Simulation summary

crystal & space group & method & remark & E$_{form}$ [eV/atom] & observed \\
\hline
Mn$_5$S$_8$ & C2/m & LDA & doubtful: it includes the strain energy of another functional's geometry & -0.71 & - \\
tetragonal GeZrTa2O8 & P-4m2 & MACE-MPA-0 (machine-learned potential) & - & -2.67 & - \\
SrCu2Sb2 & P-4m2 & MACE-MPA-0 (machine-learned potential) & - & -0.07 & - \\
rhombohedral GeSb$_2$Te$_4$ & - & LDA & - & 0.00 & formation enthalpy -79.14 kJ/mol (layered tetradymite-like, 298 K, silver-saturated, extrapolated from 455-505 K, EMF of galvanic cells) \\
Pb$_2$SrInO$_6$ & Fm-3m & revPBE & - & -0.77 & - \\
OsCoSi$_4$ & Cmce & PBE & - & -0.35 & - \\
Cd$_4$Pb$_2$S$_3$Se$_3$ & P3m1 & LDA & - & -0.47 & - \\
NaSbN$_2$ & R-3m & PBE & - & 0.27 & - \\
B1 CdO & - & optB88-vdW & - & -1.35 & formation enthalpy -254.6 kJ/mol (cubic, 293 K) \\
CuSbI$_4$ & P2/m & LDA & - & -0.53 & - \\
ordered Cd$_{0.5}$Zn$_{0.5}$O & Pmc2$_1$ & PBEsol & - & -1.25 & - \\
HfSiO4 & P2 & PBE & doubtful: it includes the strain energy of another functional's geometry & -2.93 & HfSiO4 (I41/amd): formation enthalpy -2050 kJ/mol (powder, 298 K, drop solution calorimetry) \\
ZnHgAsBr & P3m1 & SevenNet-l3i5 (machine-learned potential) & - & -0.28 & - \\
Cu$_6$AlSn & Pmm2 & LDA & doubtful: it includes the strain energy of another functional's geometry & -0.09 & - \\
cubic perovskite KSnI$_3$ & - & r²SCAN & - & -1.07 & - \\
Ta$_2$WSi$_6$ & C222 & r²SCAN & - & -0.37 & - \\
willemite-II Si$_3$N$_4$ & - & WC & - & -1.08 & Si3N4 (β, P63): formation enthalpy -852 kJ/mol \\
HfNF & F-43m & rSCAN & - & -2.73 & - \\
ordered W$_{0.5}$Mo$_{0.5}$O$_3$ & P4cc & LDA & doubtful: it includes the strain energy of another functional's geometry & -2.40 & - \\
InGa2AlO6 & Cm & MACE-MPA-0 (machine-learned potential) & - & -2.20 & - \\
HfZr2Se6 & P-3m1 & MACE-MPA-0 (machine-learned potential) & doubtful: it relaxed to a cell whose proportions differ from the given one's by over 8% & -1.03 & - \\
ordered Cs$_{0.5}$Na$_{0.5}$F & P4/mmm & LDA & - & -2.63 & - \\
ordered CoS$_{0.5}$Se$_{0.5}$ & P4mm & PBE+D3(BJ) & - & -0.38 & - \\
PbZrO$_3$ & Amm2 & LDA & doubtful: it includes the strain energy of another functional's geometry & -2.77 & - \\
Nb$_2$WCrN$_4$ & Amm2 & PBEsol & - & -0.95 & - \\
MnP-type FeAs & Pnma & PBE & - & -0.23 & formation enthalpy -43.51 kJ/mol (westerveldite, 298.15 K) \\
Zn$_3$S$_2$Se & P2/m & PET-OMat-S (machine-learned potential) & - & -0.48 & - \\
MgSnO$_3$ & R3m & MACE-MPA-0 (machine-learned potential) & - & -1.82 & - \\
Cu$_3$VO$_4$ & I-42m & r2SCAN+D3(BJ)-ATM & doubtful: it includes the strain energy of another functional's geometry & -1.34 & - \\
ordered Mg$_{0.25}$Zn$_{0.75}$S & R3m & SevenNet-0 (machine-learned potential) & - & -0.96 & - \\
ordered Hf$_{1.5}$Zr$_{0.5}$N & Immm & SevenNet-l3i5 (machine-learned potential) & - & -1.27 & - \\
HfZr$_4$NbN$_6$ & Cm & LAK & doubtful: it includes the strain energy of another functional's geometry & -1.70 & - \\